Simulation summary

Q: What does r2SCAN+rVV10 give for monoclinic Ca8 K1 Mn15 Sb16 [Cm]?
A: The crystallographic density Dx is 4.89 g/cm³, the energy relative to competing phases is 51 meV per atom, the cohesive energy Ec is 3.47 eV atom⁻¹ and the D(EF) is 0.15 per eV per atom.

Task: estimate the r2SCANh result for rhombohedral ordered Zr0.875Ti0.125OSe [R3].
Answer: calculated energy band gap 2.37 eV

Task: estimate the the study of adsorption in the RPA (on RPBE's orbitals and r2SCAN+rVV10's structures) result for the (001) surface of ZrS3 [P21/m] (sites: 1).
Answer: E_ads^RPA(CO) -0.10 eV

Task: estimate the r2SCAN meta-GGA result for the (113) surface of Fe6CoSi [P4/mmm].
Answer: surface formation energy 2.43 J/m²

Task: estimate the r2SCAN meta-GGA result for D03 triiron silicide.
Answer: cell volume per atom 11.1 A^3/atom
As measured, Fe3Si (Fm-3m) has a volume of 11.34 Å³/atom (diffraction).

Q: What does r2SCAN meta-GGA give for a silicon interstitial defect in cubic N4 Y1 Zr3 [Pm-3m]?
A: The change in total magnetic moment of the cell on adding one Si atom is 0.00 μ_B.

Task: estimate the r2SCAN meta-GGA result for the hexagonal ordered Mg1.5Cd1.5Ag (11-21) surface [P-62m] (slab: large).
Answer: r²SCAN adsorption energy of H -0.047 eV

Q: What does r2SCAN meta-GGA give for perovskite europium manganite (remark: the magnetic order is undecided)?
A: The maximum local magnetic moment is 6.27 μ_B, the saturation magnetic polarisation Js is 0.59 T, the magnitude of the spin polarisation P at the Fermi energy is 77 % and the energy of the lowest non-ferromagnetic order relative to the ferromagnetic state is -4 meV per magnetic atom.

Task: estimate the r2SCAN+U result for the tetragonal La2 Ni1 O4 (001) surface [P42/ncm].
Answer: surface formation energy 1.14 J/m²

Task: estimate the r2SCAN meta-GGA result for orthorhombic Al5 Cu3 Sr1 [Pnma].
Answer: Fermi velocity (RMS average) 5.97 10⁵ m/s, plasma frequency along the a axis 2.66 eV, plasma frequency for light polarized along b 5.41 eV and ωp (E ∥ c) 3.44 eV

Q: What does r2SCAN+rVV10 give for the (210) surface of BaCu2S2 [Pnma]?
A: The ionization potential is 3.66 eV.

Q: What does r2SCAN meta-GGA give for the rhombohedral Al2 C1 N2 Ti5 (01-12) surface [R-3m]?
A: The work function Φ is 3.81 eV.

Q: What does r2SCAN meta-GGA give for tetragonal Ba1 La2 S5 Zn1 [I4/mcm]?
A: The ion-clamped dielectric constant (r²SCAN) is 6.26.

Task: estimate the r2SCAN meta-GGA result for the orthorhombic O4 Sn1 Zr1 (010) surface [Cmmm].
Answer: surface formation energy 1.31 J/m²

Task: estimate the HSE06 hybrid DFT result for hexagonal ordered InTe0.5Se0.5 [P-6m2].
Answer: calculated energy band gap 0.76 eV

Q: What does GGA-PBEsol give for hexagonal Ga1 Hf1 Ir1 [P-62m]?
A: The cell volume per atom is 16.4 A^3/atom.

Task: estimate the r2SCAN meta-GGA result for tetragonal O1 Pb1 Y1 [P4/nmm].
Answer: cell volume per atom 21.0 A^3/atom

Task: estimate the HSE06 hybrid DFT result for monoclinic Cu2 S3 Se1 Si1 Zn1 [Cm].
Answer: net spin moment 0.00 μB per atom

Q: What does r2SCAN meta-GGA give for Cd3Se2S [Cc]?
A: The net spin moment is 0.00 μB per atom.

Task: estimate the r2SCAN meta-GGA result for the (10-12) surface of Sc5Pd3 [P63/mcm].
Answer: work function Φ 3.42 eV

Task: estimate the DD-r2SCANH with spin-orbit coupling result for monoclinic Cu1 In1 Mo2 O8 [C2/c].
Answer: smallest vertical gap relative to the band gap Eg, both from DD-r2SCANH 0.09 eV

Q: What does r2SCAN meta-GGA give for the orthorhombic Fe1 Mn3 (012) surface [Pmmm]?
A: The surface formation energy is 1.92 J/m².

Task: estimate the r2SCAN meta-GGA result for the trigonal As2 Co1 Ni1 (10-11) surface [P-3m1].
Answer: work function Φ 4.92 eV

Q: What does r2SCAN meta-GGA give for the trigonal C1 Hf2 (01-12) surface [P-3m1]?
A: The work function Φ is 3.39 eV.

Q: What does r2SCAN meta-GGA give for monoclinic Ir2 Pb1 Tb2 [C2/c]?
A: The crystallographic density Dx is 13.66 g/cm³, the energy relative to competing phases is 56 meV per atom and the D(EF) is 0.67 per eV per atom.

Q: What does DD-RSH-CAM, as a correction to r2SCAN give for the tetragonal Ag1 Al1 Cd2 S4 (101) surface [I-42m]?
A: The EA (DD-RSH-CAM) is 3.98 eV and the DD-RSH-CAM ionization potential of the most stable surface is 7.11 eV.

Q: What does r2SCAN meta-GGA give for the (001) surface of Tb2NiAl4Si2 [I4/mmm] (no spin)?
A: The work function Φ is 2.57 eV.

Task: estimate the r2SCAN meta-GGA result for the hexagonal As1 Co1 Cr1 (11-21) surface [P-62m] (remark: on the CoAs side of (11−21), O next to Cr, H to Co and Cr).
Answer: kinetic barrier to dissociation of surface-bound H2O with the r2SCAN meta-GGA 0.54 eV and r2SCAN TS energy for H2O dissociation relative to the gas-phase molecule and clean surface -0.194 eV

Task: estimate the r2SCAN+U result for monoclinic Cu2 Ge3 O8 [C2/m].
Answer: crystallographic density Dx 5.87 g/cm³ and energy relative to competing phases 61 meV per atom

Q: What does the study of adsorption in HSE06+D4 (starting from r2SCAN's structures) give for the cubic Bi1 Li1 Rh2 (110) surface [Fm-3m]?
A: The hydrogen adsorption energy E_ads at the HSE06-D4 level is -1.08 eV, the CO adsorption energy (HSE06+D4) is -2.58 eV and the hydrogen adsorption energy minus CO adsorption energy from HSE06 with the D4 dispersion correction is 1.50 eV.

Task: estimate the r2SCAN meta-GGA result for the tetragonal Ag1 B1 Hg2 S4 (001) surface [I-42m] (remark: may be polar).
Answer: surface formation energy 1.26 J/m²

Task: estimate the r2SCAN meta-GGA result for monoclinic Na3 O6 Sr2 Ta1 [C2/m].
Answer: electronic dielectric constant 3.28, frequency of the lowest Γ-point optical mode 87 cm^-1 and highest zone-centre vibrational frequency including the LO shift 661 cm^-1